TiMoO4F2 in Pc, No. 7 was studied in r²SCAN+rVV10, where its atomic volume equals 12.6 Å^3/atom.
Experiment gives Tm2S3 (Ia-3) a volume of 24.35 Å³/atom (diffraction). Within r²SCAN, bixbyite-type thulium(III) sulfide is found to have an atomic volume of 24.3 Å^3/atom.
Mg2Pd3Ti2O12 in P-1, No. 2 was studied in r²SCANh, where its atomic volume equals 11.0 Å^3/atom.
Within r²SCAN, Ca3Ti2VN6 in P-3m1, No. 164 is found to have an atomic volume of 11.3 Å^3/atom.
Within r²SCAN, Ba2CuO2(BO3) in C2/m, No. 12 is found to have an atomic volume of 16.1 Å^3/atom.
Within r²SCAN, Sr2Th4H13 in P4mm is found to have an atomic volume of 13.2 Å^3/atom.
Within HSE, Lu6MgSnO12 in Pa-3, No. 205 (without spin polarization) is found to have an atomic volume of 13.5 Å^3/atom.
Ag2MgO2 in Aem2 was studied in r²SCAN, where its atomic volume equals 13.7 Å^3/atom.
Within r²SCAN+rVV10, Ag4CoS3 in Pc, No. 7 is found to have an atomic volume of 17.8 Å^3/atom.
Within r²SCAN+rVV10, YHfSnN3 in P2_1/m, No. 11 is found to have an atomic volume of 16.3 Å^3/atom.
Within r²SCAN, V4Si in R32, No. 155 is found to have an atomic volume of 12.9 Å^3/atom.
ScSnSbS5 in P2_1/m, No. 11 was studied in r²SCAN+rVV10, where its atomic volume equals 23.5 Å^3/atom.
CsHgS in Cmmm, No. 65 was studied in r²SCAN, where its atomic volume equals 44.4 Å^3/atom.
Within r²SCAN, Cs2Mg2Be3F12 in P2_13, No. 198 is found to have an atomic volume of 13.4 Å^3/atom.
Within r²SCAN, ScW2Ge in I4_1/amd, No. 141 is found to have an atomic volume of 17.3 Å^3/atom.
CaHfO in P-3m1, No. 164 was studied in r²SCAN, where its atomic volume equals 16.8 Å^3/atom.